Simulation summary

[PET-OMat-S (machine-learned potential)] RbYCl2Br2 (space group R3m): C11 = 14.76 GPa, C12 = 41.60 GPa, C13 = 14.63 GPa, C33 = 26.35 GPa, C44 = 11.60 GPa
[GGA-PBEsol] Co6InGa3Al2 (space group Cm, #8): average Co-site bond length (12 nearest neighbors) = 2.613 Å
[HSE] In3Al2P3As2 (space group Cm, #8): photon energy at which the absorption coefficient reaches 10 μm⁻¹ = 2.898 eV, 589 nm reflectivity = 29.56 %, index of refraction at 589 nm = 3.382, k at 589 nm = 0.064, index of refraction at 193 nm = 1.689, k at 193 nm = 2.781
[GGA-PBEsol] austenitic Ni2MnGa: lattice constant a = 5.713 Å, D_calc = 8.620 g cm⁻³, mean distance to the closest neighbouring atom = 2.474 Å; vs measured: a = 5.825 Å (cubic L2_1 Heusler austenite, powder, neutron diffraction), density 8.1 g/cm³ (cubic austenite, single crystal, composition close to stoichiometric)
[WC] TlPbI2Br (space group Pmmm, #47): calculated E_g^dir = 1.347 eV
[HSE] KLuO2 (space group P63/mmc, #194), at 10 gigapascals: ΔV/V = -8.703 %
[GW (G0W0 from HSE06)] Na2La2AsCl5 (space group I4/mmm, #139): calculated electronic band gap = 0.84 eV
[mBEEF] Mo4CoNi3Si4 (space group Pm, #6): average DOS within approximately ±0.4 eV of the Fermi level = 0.721 states/eV per atom
[LAK] HfTiO4 (space group P4/nmm): electron band mass = 1.48 m0
[GGA-PBEsol] In3PAs2 (space group Pm, #6), Pm-type order, 50% pairs of dissimilar atoms: total energy with respect to the Pm configuration with 44% unlike-atom pairs = 0.794 meV/atom
[r²SCAN] MgSc2Ir (space group P4/mmm, #123): D_calc = 6.220 g cm⁻³, mean distance to the closest neighbouring atom = 2.865 Å, lattice constant a = 3.138 Å, unit-cell edge length c = 8.307 Å, average Ir-site bond length (8 nearest neighbors) = 2.774 Å
[MACE-MPA-0 (machine-learned potential)] MoPO4 (space group Cmcm, #63), at 15 gigapascals (remark: not the ground state): Hill-averaged shear modulus G_H = 64.37 GPa, Young's modulus (Voigt–Reuss–Hill average) = 171.8 GPa, Hill-averaged Poisson ratio = 0.335, longitudinal wave velocity of the polycrystalline aggregate = 7.368 km s⁻¹, aggregate shear-wave velocity V_S = 3.673 km s⁻¹, Debye temperature (elastic) = 550.5 K